Computed values

formula, symmetry, case, method, remark, result, experiment
BaCa2MgSi2O8, "P-3, trigonal", -, r²SCAN+rVV10, -, density 4.13 g/cm³; energy above competing phases -18 meV/atom; cohesive energy 6.25 eV/atom, -
GePN3, "P2_1, monoclinic", -, Boltzmann equation in the hybrid HSE06, -, "share of the lattice thermal conductivity that is tunnelling between modes at 300 K by the Boltzmann equation in HSE06 0.12 %; ratio of the lattice thermal conductivity in HSE06 at 300 K in the best direction to that in the worst 1.31; lattice thermal conductivity in HSE06 at 300 K in the worst direction 50.42 W/(m K); mean width of the phonons, as a share of their frequency, in HSE06 at 300 K 0.5 %; mean lattice thermal conductivity at 300 K by the Boltzmann equation in HSE06 57.67 W/(m K)", -
Mg5Ga6(111) slab, "Cmmm, orthorhombic", -, r2SCAN meta-GGA, -, surface energy 0.76 J/m2, -
sodalite-type Sr4Al6O12Te, -, temperature: 300, DFT (PBEsol), -, lattice thermal conductivity along c at 300 K by the Boltzmann equation in PBEsol 1.42 W/(m K), -
MgPd2, Cmcm, -, r²SCAN+rVV10, -, shear modulus 46 GPa; Young's modulus 125 GPa, -
CdZn4Se4S, "Imm2, orthorhombic", -, HSE06 hybrid DFT, -, net magnetic moment 0.00 μB/atom, -
Tl2TiO3, Pnma, -, Boltzmann equation in r²SCAN+U, -, "share of the lattice thermal conductivity that is tunnelling between modes at 300 K by the Boltzmann equation in r2SCAN+U 24.25 %; ratio of the best direction's lattice thermal conductivity to the worst's at 300 K by the Boltzmann equation in r2SCAN+U 1.89; lattice thermal conductivity in its worst direction at 300 K by the Boltzmann equation in r2SCAN+U 0.81 W/(m K); mean width of the phonons, as a share of their frequency, at 300 K by the Boltzmann equation in r2SCAN+U 6.11 %; mean lattice thermal conductivity at 300 K by the Boltzmann equation in r2SCAN+U 1.06 W/(m K)", -
CuPt-type PdAg, -, -, "r²SCAN, with independent particles", -, film's extinction coefficient k at 365 nm 2.52; film's refractive index n at 365 nm 1.67, -
WRh, Pmma, (011) surface, r2SCAN meta-GGA, -, work function 4.60 eV, -
Li2CN2, "I4/mmm, tetragonal", -, r2SCAN meta-GGA, -, volume 11.6 Å³/atom, volume 11.78 Å³/atom (diffraction)
Ti3SnN, "Cmcm, orthorhombic", -, "r²SCAN, from the optical spectrum", -, plasma energy of the free electrons 2.91 eV, -
Mg3NiO4, Pm-3m, -, r²SCAN+U, without scattering by spins, lattice thermal conductivity along a at 600 K by the Boltzmann equation in r2SCAN+U 16.96 W/(m K); lattice thermal conductivity along b at 600 K by the Boltzmann equation in r2SCAN+U 16.96 W/(m K); lattice thermal conductivity along c at 600 K by the Boltzmann equation in r2SCAN+U 16.96 W/(m K); lattice thermal conductivity in its best direction at 600 K by the Boltzmann equation in r2SCAN+U 16.96 W/(m K); mean lattice thermal conductivity with one isotope of each element at 600 K by the Boltzmann equation in r2SCAN+U 17.33 W/(m K), -
Li3La7Fe2O16, "Cm, monoclinic", -, r2SCAN meta-GGA, -, volume 13.0 Å³/atom, -
V3W2O12, "Pbcn, orthorhombic", -, r²SCAN+U, -, formation energy -2.25 eV/atom, -
CaLaGe3, Fmmm, -, DFT (PBEsol), -, bulk modulus 52 GPa, -
BaAg4Te3, "Cmcm, orthorhombic", -, HSE06 hybrid DFT, -, calculated least direct gap 0.86 eV, -
PtSnO4, "I4_1md, tetragonal", -, HSE06 hybrid DFT, -, formation energy -1.08 eV/atom, -
Tb2TiO5, "Pnma, orthorhombic", -, r²SCANh, -, density 6.87 g/cm³; energy above competing phases -22 meV/atom, -
Ag3SbO4, "P4_122, tetragonal", "gap: HSE06, wavelength: 589, thickness: 500", r²SCAN with independent particles and HSE06's gap, -, spread of the onset of absorption between polarisations 0.42 eV; absorption coefficient at 589 nm 4.07 per μm; limiting solar efficiency of a film 500 nm thick 19.5 %; electronic permittivity by independent particles 5.25, -
Sb2I2F11, "C2, monoclinic", -, r²SCAN+rVV10, -, density 4.56 g/cm³; energy above competing phases 6 meV/atom; cohesive energy 3.33 eV/atom; states at Fermi level 0.18 per eV per atom, "Sb2I2F11 (phase not stated): density 3.92 g/cm³ (X-ray density, single crystal X-ray diffraction)"
Al2SiTe, I-42d, -, r²SCAN's bands fitted to HSE06's (with spin-orbit coupling), -, "band gap of the bands used, in HSE06 with spin-orbit coupling 1.46 eV", -
Sm2ScTaO7, "Imma, orthorhombic", -, HSE06 hybrid DFT, -, volume 13.0 Å³/atom, -
Sc2TeS2(011) slab, "Immm, orthorhombic", -, r2SCAN meta-GGA, -, ionization energy 5.77 eV, -
BeGeN2, "Pna2_1, orthorhombic", -, r2SCAN meta-GGA, -, formation energy -0.76 eV/atom, -
AlGeO3, "P-31m, trigonal", -, "r²SCAN, of the electrons alone, at long wavelengths", -, birefringence 0.091; refractive index 1.818, -
AgMg2F5, "Cmcm, orthorhombic", -, r2SCAN meta-GGA, -, lattice thermal conductivity along a at 300 K by the Boltzmann equation in r2SCAN 4.47 W/(m K); lattice thermal conductivity along b at 300 K by the Boltzmann equation in r2SCAN 3.13 W/(m K); lattice thermal conductivity along c at 300 K by the Boltzmann equation in r2SCAN 3.38 W/(m K); free path beyond which half of the heat is carried at 300 K by the Boltzmann equation in r2SCAN 16.1 nm; mean lattice thermal conductivity with one isotope of each element at 300 K by the Boltzmann equation in r2SCAN 3.67 W/(m K); share of the heat-carrying phonons' scattering that is by four-phonon collisions at 300 K by the Boltzmann equation in r2SCAN 15.2 %, -
Ti4GaN2, Cmcm, -, r2SCAN meta-GGA, -, density 5.56 g/cm³; energy above competing phases 31 meV/atom; cohesive energy 5.82 eV/atom; states at Fermi level 0.43 per eV per atom, -
KTiPSe5, "C2/m, monoclinic", -, HSE06 hybrid DFT, -, calculated least direct gap 1.86 eV, -
ScCoNiSi3, "I4/mmm, tetragonal", -, r2SCAN meta-GGA, -, formation energy -0.63 eV/atom, -
polar Dion–Jacobson phase CsNdNb2O7, -, -, HSEsol, -, density 5.83 g/cm³; energy above competing phases 8 meV/atom, -
Ba3La4O9, "R3, rhombohedral", -, HSE06 hybrid DFT, -, net magnetic moment 0.00 μB/atom, -
Sc11Ga10, "I4/mmm, tetragonal", -, r2SCAN meta-GGA, -, density 4.79 g/cm³; energy above competing phases 26 meV/atom; cohesive energy 4.11 eV/atom; states at Fermi level 0.70 per eV per atom, -